{"compound": "Y2ScTaO7", "space_group": "Cmmm", "method": "MACE-MPA-0 (machine-learned potential)", "remark": "without LO-TO splitting", "highest optical phonon frequency at Γ [cm⁻¹]": 790}
{"compound": "Pt2Rh", "space_group": "P-3m1", "method": "GGA-PBE", "remark": "without LO-TO splitting", "highest optical phonon frequency at Γ [cm⁻¹]": 198}
{"compound": "CaCdCo2Al8", "space_group": "Cmmm", "method": "MACE-MPA-0 (machine-learned potential)", "remark": "without LO-TO splitting", "highest optical phonon frequency at Γ [cm⁻¹]": 450}
{"compound": "HgIn", "space_group": "R-3m", "system": "+1.2% (0001) biaxial strain", "method": "GGA-PBEsol", "remark": "without LO-TO splitting", "highest optical phonon frequency at Γ [cm⁻¹]": 127}
{"compound": "Ba2HfPbO6", "space_group": "P4/mmm", "method": "MACE-MPA-0 (machine-learned potential)", "remark": "without LO-TO splitting", "highest optical phonon frequency at Γ [cm⁻¹]": 645}
{"compound": "HfMoCo4", "space_group": "F-43m", "method": "SevenNet-l3i5 (machine-learned potential)", "remark": "without LO-TO splitting", "highest optical phonon frequency at Γ [cm⁻¹]": 344}
{"compound": "α-magnesium chloride", "space_group": "R-3m", "system": "-1.2% (0001) biaxial strain", "method": "PBE+D2", "remark": "without LO-TO splitting", "highest optical phonon frequency at Γ [cm⁻¹]": 352}
{"compound": "As2SeTe2", "space_group": "C2/m", "method": "PET-OMat-S+D3(BJ) (machine-learned potential)", "remark": "without LO-TO splitting", "highest optical phonon frequency at Γ [cm⁻¹]": 208}
{"compound": "LiFeP", "space_group": "P4/nmm", "method": "PET-MAD-S 1.6 (machine-learned potential)", "remark": "without LO-TO splitting", "highest optical phonon frequency at Γ [cm⁻¹]": 413}
{"compound": "TaNbP2", "space_group": "P-6m2", "method": "PET-OMat-S (machine-learned potential)", "remark": "without LO-TO splitting", "highest optical phonon frequency at Γ [cm⁻¹]": 371}
{"compound": "InScN2", "space_group": "P3m1", "method": "BLYP", "remark": "without LO-TO splitting", "highest optical phonon frequency at Γ [cm⁻¹]": 543}
{"compound": "lead titanate (PbTiO3)", "space_group": "Pm-3m", "system": "constrained to the PbSnO3 lattice", "method": "LDA", "remark": "without LO-TO splitting", "highest optical phonon frequency at Γ [cm⁻¹]": 410, "experiment": "unstrained PbTiO3 (tetragonal perovskite, P4mm): highest zone-centre phonon 626.8 cm⁻¹ (ceramic, 300 K, unpolarised Raman)"}